{"compound": "SnGe5", "space_group": "Imm2, no. 44", "method": "SevenNet-0 (machine-learned potential)", "cell volume per atom [Å³ per atom]": 25.9}
{"compound": "Nb4V3WAl4", "space_group": "P2/m", "method": "N12", "cell volume per atom [Å³ per atom]": 15.5}
{"compound": "YZrIr2Al", "space_group": "I-4m2, no. 119", "system": "uniaxial strain ε = +2.4% along [001]", "method": "DFT-PBEsol", "cell volume per atom [Å³ per atom]": 19.6}
{"compound": "In5N4P", "space_group": "R3m", "system": "at 20 GPa", "method": "SevenNet-l3i5 (machine-learned potential)", "cell volume per atom [Å³ per atom]": 15.4}
{"compound": "La6MoSe12", "space_group": "R-3", "method": "DFT-r2SCAN", "cell volume per atom [Å³ per atom]": 29.9}
{"compound": "Sc3Pb", "space_group": "P63/mmc", "method": "PET-OMat-S (machine-learned potential)", "cell volume per atom [Å³ per atom]": 23.8}
{"compound": "H3BOF4", "space_group": "P-1, no. 2", "system": "under an applied pressure of 1.5 GPa", "method": "r2SCAN+D4", "cell volume per atom [Å³ per atom]": 8.3, "experimental value": "H3BOF4 (P-1) at ambient pressure: volume = 9.84 Å³/atom (diffraction)"}
{"compound": "ordered AgAl0.5In0.5Se0.5S1.5", "space_group": "P1, no. 1", "method": "DFT-PBEsol", "cell volume per atom [Å³ per atom]": 23.0}
{"compound": "Ta2Zr2GeSi", "space_group": "P4mm", "method": "optPBE-vdW", "cell volume per atom [Å³ per atom]": 18.3}
{"compound": "Ti2Se", "space_group": "P63/mmc, no. 194", "method": "rev-vdW-DF2", "cell volume per atom [Å³ per atom]": 17.4, "experimental value": "Ti2Se (Pnnm): volume = 16.46 Å³/atom (diffraction)"}
{"compound": "Ca3HfZr2N6", "space_group": "C2/m, no. 12", "method": "DFT-HSE06", "cell volume per atom [Å³ per atom]": 13.1}
{"compound": "ordered Cs0.5Rb0.5AuF4", "space_group": "Imm2, no. 44", "method": "DFT-PBEsol", "cell volume per atom [Å³ per atom]": 18.3}
{"compound": "ordered LiZnAs0.5P0.5", "space_group": "Cm, no. 8", "system": "uniaxial strain ε = +1.2% along [100]", "method": "DFT-PBEsol", "cell volume per atom [Å³ per atom]": 15.6}
{"compound": "Ba2GdTaO6", "space_group": "Fm-3m", "method": "SevenNet-0 (machine-learned potential)", "cell volume per atom [Å³ per atom]": 15.9}
{"compound": "delafossite PtCoO2", "system": "-1.5% (10-10) biaxial strain", "method": "DFT-r2SCAN", "cell volume per atom [Å³ per atom]": 10.0}
{"compound": "ZnPt5P", "space_group": "P4/mmm, no. 123", "method": "DFT-PBEsol", "cell volume per atom [Å³ per atom]": 14.8}